{"compound": "vacancy-ordered double perovskite Rb2WCl6", "space_group": "Fm-3m", "experimental value": "volume 27.42 Å³/atom (293 K, diffraction)", "method": "LDA", "average volume per atom [A^3/atom]": 24.0}
{"compound": "GeO", "space_group": "P4/nmm", "system": "at 1.5 GPa", "method": "r2SCAN+rVV10", "average volume per atom [A^3/atom]": 13.2}
{"compound": "CuAgPt2", "space_group": "Fm-3m", "method": "EAM (force field)", "average volume per atom [A^3/atom]": 14.4}
{"compound": "InSc2N3", "space_group": "P-3m1", "method": "SCAN", "average volume per atom [A^3/atom]": 11.7}
{"compound": "NaAsNCl", "space_group": "R3m", "method": "PBEsol", "average volume per atom [A^3/atom]": 15.8}
{"compound": "CdSeO3", "space_group": "Pnma", "experimental value": "volume 13.43 Å³/atom (298 K, diffraction)", "method": "AM05", "average volume per atom [A^3/atom]": 11.8}
{"compound": "NiCu5", "space_group": "P4/mmm", "method": "EAM (force field)", "average volume per atom [A^3/atom]": 11.7}
{"compound": "FeCs6Ge2O8", "space_group": "P-1", "method": "PBE+U", "average volume per atom [A^3/atom]": 24.2}